First-principles data

We ran HSE on MgZnCd5Te7 (No. 8) (pressurized to 3 GPa) and found that its maximum first-shell bond length around cadmium is 2.785 angstrom and its volume change is -6.278 %.

When PbCl4 (I-42m) (at 6 GPa) is calculated with PET-OMat-S+D3(BJ) (machine-learned potential), the atomic volume is 23.7 Å3/atom. Measurements on PbCl4 (C2/c) at ambient pressure find a volume of 30.40 Å³/atom (150 K, diffraction).

When Au5Tl (No. 65) is calculated with GGA-PBEsol (remark: without LO-TO splitting), the highest phonon wavenumber at q = 0 (without LO–TO splitting) is 130 cm^-1.

When CsTlCu2Br3Cl (No. 1) is calculated with r²SCAN, the hole effective mass (harmonic mean over directions) is 2.673 mₑ, the Γ-point frequency of the computational cell's topmost phonon branch is 353.8 cm^-1 and the CsTlCu2Cl4–CsTlCu2Br4 mixing energy (I222 endmembers as reference) is -0.778 meV per atom.

We ran HSE on Cd4SSe2Te (Cm) and found that its atomic volume is 29.5 Å3/atom.

We ran HISS on Li2PbSnCl6 (No. 146) and found that its computed energy band gap is 4.84 eV.

We ran HSE on CdZn2SSe2 (No. 44) (using the MgZn2SSe2 cell parameters) and found that its computed minimum direct band gap is 2.262 eV.

When W7Cu (No. 12) is calculated with r²SCAN+SOC, the atomic volume is 15.5 Å3/atom.

We ran DD-RSH-CAM on NaBrF2 (No. 194) (pressurized to 8 GPa) and found that its computed minimum direct band gap is 5.105 eV.

We ran HSE03 on omega-elemental iron (remark: without LO-TO splitting) and found that its highest phonon wavenumber at q = 0 (without LO–TO splitting) is 248 cm^-1.

We ran GGA-PBEsol on PbGa2S2Se2 (No. 66) and found that its isotropic aggregate VS is 2.005 km/s and its Debye temperature from elastic constants is 229.6 K.

We ran r²SCAN+D4 on CsAcTeSe (No. 160) and found that its static k value is 10.8.

When IrAgCu3 (No. 8) ((001) in-plane biaxial strain of +3.6%) is calculated with HSE, the density of states within about 0.2 eV of the Fermi energy is 0.424 states/eV per atom, the E_strain is 31.49 meV per atom and the avg. in-plane stress (+ = tension) is 9.427 GPa.

When AuAlS2 (No. 122) is calculated with PBEsol+D3, the formation energy from the elements is -0.68 eV atom⁻¹.

We ran GGA-PBEsol on LaFe2Si2 (No. 139) and found that its density of states within about 0.2 eV of the Fermi energy is 0.690 states/eV per atom.

We ran GGA-PBEsol on Zr4AuIn3 (No. 123) and found that its density of states within about 0.2 eV of the Fermi energy is 0.629 states/eV per atom, its VRH shear modulus G is 53.83 GPa, its E_VRH is 139.2 GPa, its c11 is 166.6 GPa, its c12 is 73.49 GPa and its c13 is 92.35 GPa.

When Nb3Mo (No. 63) is calculated with MACE-MPA-0 (machine-learned potential), the lowest zone-center optical phonon frequency (negative if imaginary) is 156.0 cm^-1.

We ran HSE on CoRh3S8 (No. 166) (remark: doubtful: it includes the strain energy of another functional's geometry) and found that its formation energy from the elements is -0.29 eV atom⁻¹.

We ran GGA-PBEsol on W2Nb2Si3Ge (No. 6) (remark: without LO-TO splitting) and found that its highest phonon wavenumber at q = 0 (without LO–TO splitting) is 430 cm^-1.

When PdO2F2 (No. 2) is calculated with HSE, the computed minimum direct band gap is 2.203 eV.

When Cs2SnCl4Br2 (I4/mmm) is calculated with MS-PBEl, the formation energy from the elements is -1.47 eV atom⁻¹.

We ran r²SCAN+D3(BJ) on ZrSSe (No. 11) (remark: without LO-TO splitting) and found that its highest phonon wavenumber at q = 0 (without LO–TO splitting) is 318 cm^-1.

When LaMnAs (P4/nmm) is calculated with BEEF-vdW, the formation energy from the elements is -0.67 eV atom⁻¹.

When Au5In (No. 187) is calculated with r²SCAN, the c-axis resistivity scaling figure of merit (ρ0λ) is 10.62 10⁻¹⁶ Ω m².

When LaBi2O4Br (No. 123) (+1.6% [100] uniaxial strain, lateral dimensions fixed) is calculated with DD-r²SCANH, the computed energy band gap is 2.53 eV.

When Sn4ZrS5Se5 (No. 156) is calculated with HISS, the computed energy band gap is 1.38 eV.

We ran WC on cesium metaniobate (CsNbO3) (No. 160) and found that its atomic volume is 14.9 Å3/atom. In the lab, CsNbO3 (P21/c) shows a volume of 18.67 Å³/atom (diffraction).

We ran rMS-RPBEl on CuIn (No. 194) and found that its atomic volume is 18.7 Å3/atom.

When Sn2Si4GeC (Cmm2) is calculated with r²SCAN, the density of states within about 0.4 eV of the Fermi energy is 0.114 states/eV per atom, the Γ-point frequency of the computational cell's topmost phonon branch is 549.4 cm^-1 and the Sn2Si5C–Sn2Ge5C mixing energy (Cmm2 endmembers as reference) is -9.956 meV per atom.

We ran GGA-PBEsol on BaLaAgS3 (No. 63) (uniaxially strained by -3% along [001]) and found that its atomic volume is 24.8 Å3/atom.

When AlGa3Te6 (P1) is calculated with GGA-PBEsol, the atomic volume is 30.8 Å3/atom.

We ran PET-MAD-S 1.6 (machine-learned potential) on PdIr2Si2 (No. 164) and found that its formation energy from the elements is -0.59 eV atom⁻¹.